VSnS4 in Cmmm, at 6 GPa
functional: DFT-PBE
mean density of states in a window of roughly ±0.2 eV centred on EF: 0.316 states/eV per atom
spin polarisation in the vicinity of the Fermi level: 63.29 %
maximum local spin moment: 1.052 μ_B

ordered CsCd0.5Hg0.5Cl3 in Fm-3m
functional: HSE06@PBE
calculated electronic band gap: 1.68 eV

ordered Mg0.75Zn0.25F2 in Pmmm
functional: DFT-PBEsol
static dielectric constant: 5.9

Pb3MgSnS5 in I4mm, +3% biaxial strain in the (100) plane, other dimensions held
functional: SevenNet-l3i5 (machine-learned potential)
E_strained − E_unstrained: 11.31 meV/atom
mean in-plane stress (negative in compression): 2.004 GPa

ordered Sn0.3Si0.2Ge0.5 in R3m, +1.6% [0001] uniaxial strain
functional: GFN1-xTB (tight binding)
E_strained − E_unstrained: 1.937 meV/atom
longitudinal stress in uniaxial tension (+) or compression (−): 1.444 GPa

ordered Mg0.75Cd0.125Zn0.125O in P2/m
functional: GLLB-SC
calculated smallest valence-to-conduction band gap at the same k-point: 5.057 eV

L1₂-ordered AgPt3, -4.5% [001] uniaxial strain
functional: DFT-PBEsol
mean density of states in a window of roughly ±0.2 eV centred on EF: 0.881 states/eV per atom
mean magnitude of the group velocity on the Fermi surface: 4.288 10⁵ m/s
E_strained − E_unstrained: 10.99 meV/atom
longitudinal stress in uniaxial tension (+) or compression (−): -4.599 GPa

CaPbZrTiO6 in Amm2
functional: DFT-HSE06
calculated electronic band gap: 4.00 eV

Nd2CuO4 in I4/mmm, +1.5% biaxial strain parallel to (001), zero out-of-plane strain
functional: DFT-r2SCAN
mean density of states in a window of roughly ±0.2 eV centred on EF: 1.248 states/eV per atom
spin polarisation in the vicinity of the Fermi level: 93.21 %
maximum local spin moment: 2.837 μ_B
E_strained − E_unstrained: 7.869 meV/atom
mean in-plane stress (negative in compression): 6.147 GPa
lab value: unstrained Nd2CuO4 (I4/mmm): ordered moment = 1.3 μB (for Nd, 0.4 K, neutron diffraction)

ZrSn3S8, sheet, biaxial strain ε∥ = -1.2%
functional: DFT-HSE06
calculated electronic band gap: 1.63 eV

Fe3Pt2 in P4/mmm, in the ferromagnetic phase
functional: DFT-PBE
volume per atom: 13.7 A^3/atom

ordered InSe0.5S0.5 in P-6m2
functional: PBE+D3(BJ)
volume per atom: 27.7 A^3/atom

La2YTaO7 in Cmmm
functional: DFT-PBEsol
volume per atom: 14.4 A^3/atom

ordered CdS0.25Se0.25Te0.5 in P3m1, P3m1 configuration, 40% heteroatomic pairs
functional: DFT-HSE06
remark: doubtful: it includes the strain energy of another functional's geometry
energy relative to the P3m1 ordering with 20% unlike pairs: 2.587 meV/atom

RuSi2 in Fm-3m
functional: DFT-PBEsol
mass density: 5.822 g/cm³
nearest-neighbor distance averaged over all atoms: 2.442 angstrom
lattice constant a: 5.640 angstrom
Ru-site bond length averaged over the 8 nearest neighbours: 2.442 angstrom

GePb3C3Sn in Pm, +2% biaxial strain parallel to (100)
functional: MACE-MPA-0 (machine-learned potential)
E_strained − E_unstrained: 7.049 meV/atom
mean in-plane stress (negative in compression): 2.567 GPa